Simulation summary

We ran PBE+D3(BJ)+U on RbMg2AsS [I-4m2] (remark: doubtful) and found that its reciprocal of the direction-averaged inverse hole effective mass is 1.193 m0.
When Mg2SnSe3 [Immm] is calculated with hybrid DFT (HSE06), the computed lowest direct band-gap energy E_dir is 1.415 eV.
When a sheet of GaTe is calculated with HSEsol, the EA is 3.63 eV.
We ran rev-vdW-DF2 on Si3C2Ge [P3m1] and found that its volume is 13.9 Å³/atom.
We ran DFT (PBE) on Ba2PbSnO6 [P4/mmm] (ε_biax = +1.5% in the (001) plane) (remark: doubtful) and found that its density of states within about 0.2 eV of the Fermi energy is 0.105 states/eV per atom.
We ran DFT (r2SCAN) on Mg4As2O9 [P-3] (6 GPa) (remark: doubtful) and found that its reciprocal of the direction-averaged inverse hole effective mass is 2.368 m0.
When NbWSe4 [P-3m1] (ε_biax = -0.8% in the (0001) plane) is calculated with r2SCAN+D3(BJ), the computed energy gap is 0.00 eV.
We ran mBJ on RbH (rubidium hydride) [Fm-3m] (lattice fixed to that of KH) and found that its computed energy gap is 5.39 eV.
When Ge2SiN4 [Pm] (uniaxially strained by +2% along [010]) is calculated with DFT (LDA), the uniaxial tensile stress (negative in compression) is 8.006 GPa.
When Al (aluminium) [I4/mmm] is calculated with CHGNet 0.3.0 (machine-learned potential), the largest normal-mode wavenumber at the simulation cell's Brillouin-zone center is 328.6 cm-1.
When Mg3CTe [Pm-3m] (ε_biax = +1.2% in the (001) plane) is calculated with DFT (PBEsol) (remark: doubtful), the εs is 30.3.
When HgZnS2 [P63mc] (shear strain of +6.75% between the [1-100] and [0001] directions) is calculated with DFT (r2SCAN), the reciprocal of the direction-averaged inverse hole effective mass is 0.290 m0, the strain energy per atom is 6.497 meV atom⁻¹ and the shearing stress is 1.364 GPa.
When Zn2Hg2SeTe3 [Pmm2] is calculated with PW91 (remark: doubtful: it includes the strain energy of another functional's geometry), the heat of formation is -0.35 eV per atom.
When Cs2Rb2NCl [Pm] is calculated with DFT (PBEsol), the volume is 36.7 Å³/atom.
When monoclinic lanthanum orthoniobate is calculated with DFT (PBEsol), the cell length a is 7.238 Å, the lattice constant b is 11.41 Å, the unit-cell edge length c is 5.151 Å, the calculated density is 6.043 g/cm³, the avg. NN distance rNN is 1.974 Å and the lattice angle β of the conventional cell is 130.1 deg. Experiment gives LaNbO4 (C2/c) a = 5.558, b = 11.529, c = 5.201 Å (monoclinic fergusonite, 300 K, I2/a setting, powder XRD, on the paper's own axes) and a density of 5.906 g/cm³ (monoclinic, powder, X-ray density, XRD unit cell).
When Ge3Si3N8 [P-6] (+1.5% biaxial (0001) strain at constant perpendicular cell length) is calculated with DFT (PBE), the lowest zone-center optical phonon frequency (negative if imaginary) is 138.0 cm-1, the orientationally averaged electronic relative permittivity εr,∞ is 4.781, the polarization-averaged long-wavelength refractive index is 2.187 and the birefringence Δn (ne − no) is 0.003.